Computed values

| Compound | Space group | System | Theory | Remark | Result | experimental value |
|---|---|---|---|---|---|---|
| MgAg2In | Fm-3m | - | PET-OMAD-S (machine-learned potential) | - | volume 18 Å³/atom | - |
| RuSi | P4/nmm | - | GGA-PBE | - | volume 13 Å³/atom | - |
| dolomite-type BaB2TiO6 | - | +2% uniaxial strain along [0001] | r2SCAN0 | - | computed smallest direct gap 5.469 eV | - |
| Ga5AlN6 | P31m | +2% uniaxial strain along [11-20] | PET-OMat-S (machine-learned potential) | - | energy relative to the unstrained cell 4.401 meV/atom; uniaxial stress, positive in tension 6.002 GPa | - |
| zincblende CdS | - | +3% biaxial strain in the (001) plane, other dimensions held | LDA | - | computed band gap 0.9 eV | unstrained CdS (zincblende, F-43m): band gap 2.4 eV (300 K, direct) |
| YCoGa5 | P4/mmm | at 3 GPa | PET-MAD-S 1.6 (machine-learned potential) | - | lowest optical phonon at the zone centre (negative if imaginary) 86.86 cm⁻¹ | - |
| MoSSe | - | two-dimensional (2D) nanosheet | LDA | doubtful | hole mass (harmonic mean over directions) 0.605 m_e | - |
| BaTaAsO2 | P4/mmm | - | GGA-PBEsol | - | lowest optical phonon at the zone centre (negative if imaginary) -199.8 cm⁻¹ | - |
| TaVMoO8 | Cm | at 10 GPa | GGA-PBEsol | - | computed smallest direct gap 1.562 eV | - |
| polar orthorhombic ZrO2 | - | - | rigid-ion Morse (force field) | - | volume 11 Å³/atom | volume 11.28 Å³/atom (diffraction) |
| CoAu2InBi | P3m1 | - | GGA-PBE | - | net moment 0.4 μB/atom | - |
| InGaBiI | P63mc | - | PET-OMAD-S (machine-learned potential) | - | volume 35 Å³/atom | - |
| TaGe2 | I4/mmm | +3% uniaxial strain along [100] | GGA-PBEsol | - | computed band gap 0.0 eV | unstrained TaGe2 (C40, P6222): band gap 0 eV (a metal, no gap) |
| CuPt-ordered InGaAs2 | R3m | +2% biaxial strain in the (0001) plane | GGA-PBEsol | - | strain normal to the (0001) plane -1.125 % | - |
| Li4TeO5 | P-1 | -4.5% biaxial strain in the (010) plane | PBE0@PBE | - | computed band gap 5.6 eV | - |
| KFeTi2O6 | P4/mmm | - | r²SCAN | - | volume 11 Å³/atom | - |